Computed values

formula	space group	theory	remark	result	experiment
gray Se	-	SevenNet-l3i5 (machine-learned potential)	doubtful: it relaxed to a cell whose proportions differ from the given one's by over 8%	shear modulus (Hill average) 1.88 GPa; Young's modulus (Hill average) 4.87 GPa; elastic constant C11 2.56 GPa; elastic constant C12 1.29 GPa; elastic constant C13 3.27 GPa; elastic constant C33 33.21 GPa	shear modulus = 6.6 GPa (trigonal gray, polycrystal), Young's modulus = 23.4 GPa (hexagonal, isotropic average from single-crystal elastic constants, ultrasonics), C11 = 18.7 GPa (hexagonal, single crystal, 300 K), C12 = 7.3 GPa (trigonal, single crystal, 298 K), C13 = 26.2 GPa (hexagonal, single crystal, 300 K), C33 = 74.1 GPa (hexagonal, single crystal, 300 K)
Hf₂Ti₂CN₃	R3̄m, rhombohedral	PET-MAD-S 1.6 (machine-learned potential)	-	shear modulus (Hill average) 165.0 GPa; Young's modulus (Hill average) 402.7 GPa; elastic constant C11 452.9 GPa; elastic constant C12 134.0 GPa; elastic constant C13 140.4 GPa; elastic constant C33 425.0 GPa	-
Ge₂SnN₄	P2₁/m, monoclinic	PET-MAD-S 1.6 (machine-learned potential)	-	shear modulus (Hill average) 58.86 GPa; Young's modulus (Hill average) 157.4 GPa	-
fluorite TiO₂	-	PBEsol	-	shear modulus (Hill average) 87.66 GPa; Young's modulus (Hill average) 237.3 GPa; elastic constant C11 634.5 GPa; elastic constant C12 88.49 GPa; elastic constant C44 30.74 GPa	TiO2 (phase not stated): Young's modulus = 280 GPa (typical, dense ceramic); TiO2 (tetragonal): shear modulus = 113 GPa (293 K, polycrystal average from single-crystal data)
Mg₄TiSiO₈	P3m1, trigonal	rigid-ion Morse (force field)	-	shear modulus (Hill average) 41.35 GPa; Young's modulus (Hill average) 109.6 GPa; elastic constant C11 134.9 GPa; elastic constant C12 82.23 GPa; elastic constant C13 61.43 GPa; elastic constant C33 296.6 GPa	-
galena (PbS)	Fm-3m	r2SCAN+rVV10	-	shear modulus (Hill average) 34.21 GPa; Young's modulus (Hill average) 86.95 GPa; elastic constant C11 155.6 GPa; elastic constant C12 17.09 GPa; elastic constant C44 20.43 GPa	shear modulus = 31.9 GPa (295 K, Voigt-Reuss-Hill average of measured elastic constants), Young's modulus = 71.5 GPa (galena), C11 = 126.1 GPa (rock salt, 300 K), C12 = 29.8 GPa (galena, single crystal, 298 K), C44 = 23 GPa (300 K)
Co2MoVAs4	P-6m2	PET-OMat-S (machine-learned potential)	-	shear modulus (Hill average) 56.48 GPa; Young's modulus (Hill average) 149.7 GPa; elastic constant C11 176.0 GPa; elastic constant C12 117.8 GPa; elastic constant C13 114.9 GPa; elastic constant C33 251.9 GPa	-
Ti₂ZrTaSi₄ (titanium zirconium tantalum silicide)	Pm, monoclinic	PET-OMat-S (machine-learned potential)	-	shear modulus (Hill average) 96.90 GPa; Young's modulus (Hill average) 240.6 GPa	-
ordered Hf₀.₅Ti₀.₅TaN₂	P2/m, monoclinic	SevenNet-l3i5 (machine-learned potential)	-	shear modulus (Hill average) 87.25 GPa; Young's modulus (Hill average) 238.0 GPa; Poisson's ratio (Hill average) 0.364; longitudinal speed of sound in a polycrystal 5.729 km/s; transverse speed of sound in a polycrystal 2.649 km/s; elastic Debye temperature 402.5 K	-
CrMoB₂ (chromium molybdenum boride)	I4̄m2, tetragonal	MACE-MPA-0 (machine-learned potential)	-	shear modulus (Hill average) 188.2 GPa; Young's modulus (Hill average) 469.8 GPa; elastic constant C11 523.0 GPa; elastic constant C12 173.0 GPa; elastic constant C13 220.8 GPa; elastic constant C33 527.7 GPa	-
intermetallic PtBi₄	P4/nbm, tetragonal	PET-OMat-S (machine-learned potential)	-	shear modulus (Hill average) 15.82 GPa; Young's modulus (Hill average) 43.92 GPa; elastic constant C11 107.3 GPa; elastic constant C12 59.09 GPa; elastic constant C13 48.39 GPa; elastic constant C33 75.91 GPa	-
ordered Ga₀.₅In₀.₅P₀.₅Sb₀.₅	Pmm2, orthorhombic	LDA	-	shear modulus (Hill average) 32.39 GPa; Young's modulus (Hill average) 82.71 GPa; Poisson's ratio (Hill average) 0.277; Vickers hardness (empirical estimate) 4.891 GPa; longitudinal speed of sound in a polycrystal 4.434 km/s; transverse speed of sound in a polycrystal 2.464 km/s	-
SrO₂ (strontium oxide)	I4/mmm, tetragonal	r²SCAN	-	shear modulus (Hill average) 49.01 GPa; Young's modulus (Hill average) 123.7 GPa; elastic constant C11 178.3 GPa; elastic constant C12 68.63 GPa; elastic constant C13 41.54 GPa	-
Cd₃S₂Se	I4̄m2, tetragonal	PBEsol	-	shear modulus (Hill average) 16.67 GPa; Young's modulus (Hill average) 45.66 GPa; elastic constant C11 86.56 GPa; elastic constant C12 36.71 GPa; elastic constant C13 52.32 GPa	-
AlPb2TaO6	Amm2	SevenNet-l3i5 (machine-learned potential)	-	shear modulus (Hill average) 95.13 GPa; Young's modulus (Hill average) 240.8 GPa; Poisson's ratio (Hill average) 0.265; longitudinal speed of sound in a polycrystal 5.607 km/s; transverse speed of sound in a polycrystal 3.169 km/s; elastic Debye temperature 451.0 K	-
CrFe2Al	Fm-3m	PET-OMat-S (machine-learned potential)	-	shear modulus (Hill average) 106.7 GPa; Young's modulus (Hill average) 270.3 GPa; Poisson's ratio (Hill average) 0.267; longitudinal speed of sound in a polycrystal 6.930 km/s; transverse speed of sound in a polycrystal 3.908 km/s; elastic Debye temperature 576.2 K	-